First-principles data

1. orthorhombic WMnMg2N4 (Pmn21): r2SCAN volume 12.9 Å³ per atom
2. orthorhombic VY2Te5 (Cmcm): r2SCAN+rVV10 volume 29.5 Å³ per atom
3. monoclinic OsCuO3 (C2/m): r2SCAN+U volume 14.1 Å³ per atom
4. triclinic FeLiP2O7 (P-1): r2SCAN+U volume 11.5 Å³ per atom; vs lab value: FeLiP2O7 (P21): volume 11.60 Å³/atom (diffraction)
5. monoclinic CoYB2O6 (C2/c): r2SCAN+U volume 8.6 Å³ per atom
6. monoclinic NbO4SeF (P21/c): r2SCAN+rVV10 volume 14.4 Å³ per atom
7. Ni4Pd4Te (I4/mmm): r2SCAN volume 13.9 Å³ per atom
8. monoclinic In2Ni2O5 (P2/c): r2SCAN+U volume 11.2 Å³ per atom
9. WFeSi (Cmcm): r2SCAN volume 12.3 Å³ per atom
10. triclinic Sr3O6S (P-1): r2SCAN volume 16.5 Å³ per atom
11. monoclinic ordered In2.5Al0.5O2 (P2/m): r2SCAN volume 17.1 Å³ per atom
12. monoclinic Si3O4N2H2 (Cc): r2SCAN+rVV10 volume 11.5 Å³ per atom